| Formula | Symmetry | System | Theory | V/N [Å³ per atom] | experiment |
|---|---|---|---|---|---|
| RbIBr | C2/m, monoclinic | - | MACE-MPA-0 (machine-learned potential) | 49.4 | - |
| Hf₂SnS₂Se₄ | P3m1, trigonal | [112̄0] axis strained uniaxially by +2% | rVV10 | 25.4 | - |
| L10 CoPt | P4/mmm | -2% uniaxial strain along [001] | revTPSS | 12.9 | unstrained CoPt (P4/mmm): volume 13.34 Å³/atom (diffraction) |
| intermetallic CaLaNiCu | Amm2, orthorhombic | - | DFT-HSE06 | 23.8 | - |
| intermetallic Ti₃NbAl₄ | Pm, monoclinic | - | DFT-HSE06 | 16.1 | - |
| BaSb | P-62m | - | PET-OMat-S (machine-learned potential) | 44.5 | - |
| calcium lanthanum niobium oxide (CaLaNb₂O₆) | R32, rhombohedral | - | DFT-HSE06 | 12.7 | - |
| AlB2-type YSi₂ | - | [11̄00] axis strained uniaxially by +3.6% | r²SCAN+rVV10 | 18.9 | unstrained YSi2 (P6/mmm): volume 17.53 Å³/atom (diffraction) |
| zirconium hafnium niobium nitride (ZrHfNbN₃) | P3m1, trigonal | -2.25% biaxial strain parallel to (0001) | optPBE-vdW | 11.4 | - |
| Y₂TeSeF₂ | C2/m, monoclinic | - | DFT-PBEsol | 22.1 | - |
| ordered Cd₀.₅Zn₀.₅O | R3m, rhombohedral | - | DFT-r2SCAN | 13.9 | - |
| calcium aluminum germanide (CaAl₂Ge₂) | C2/m, monoclinic | - | DFT-r2SCAN | 21.5 | CaAl2Ge2 (P-3m1): volume 21.68 Å³/atom (293 K, diffraction) |